Within HSE06@PBE, tin diselenide(110) surface [No. 122] (8.2 Å film) is found to have a computed lowest direct band-gap energy E_dir of 2.014 eV. As measured, bulk SnSe2 (P-3m1) has a smallest direct gap of 1.62 eV (optical measurement).

Within DFT (PBE), YSc4N5(100) surface [No. 12] (14.1 Å film) is found to have a γ_surf of 2.78 J m-2.

Within MACE-MPA-0 (machine-learned potential), ordered Ge0.5Si0.5O2 [No. 5] is found to have an average volume per atom of 16.5 Å^3/atom.

Within DFT (PBE), Ta2NbN3(10-10) surface [No. 190] (13.6 Å film) is found to have a DOS within ~0.2 eV of E_F of 0.379 states/eV per atom.

A (001)-oriented slab of Ti2Zn (about 11 Å thick, with Hf for the outermost Ti) was studied in DFT (PBEsol), where its DOS within ~0.2 eV of E_F equals 0.819 states/eV per atom, its degree of spin polarisation around E_F equals 8.48 % and its largest single-site spin moment (m_max) equals 0.109 Bohr magnetons.

rubidium auride(110) surface [No. 221] (11.9 Å film) was studied in DFT (PBE), where its E_vac − E_CBM equals 2.65 eV.

HfSeTe [No. 156] was studied in PW91, where its DOS within ~0.2 eV of E_F equals 0.215 states/eV per atom and its average Fermi velocity equals 4.153 10⁵ m/s.

A neutral Co-site vacancy in Co2FeSi [No. 225] (32-atom cell, from the pure elements) was studied in PET-OMat-S (machine-learned potential), where its E_f equals 0.87 eV.

Sn5Pb3S2Se2Te4 [P1] was studied in HSEsol (remark: doubtful: the gap is so narrow that the bands may be crossed or inverted), where its computed VBM–CBM gap equals 0.02 eV.

Within revPBE, L12 TiZn3(111) surface (4.5 Å film) is found to have a vacuum work function of 3.71 eV.

Within DFT (PBE), the (100) surface of LaCoSi [P4/nmm] (4.1 Å film) is found to have a largest single-site spin moment (m_max) of 0.000 Bohr magnetons.

AlGaNP [No. 31] was studied in MACE-MPA-0 (machine-learned potential), where its average volume per atom equals 15.6 Å^3/atom.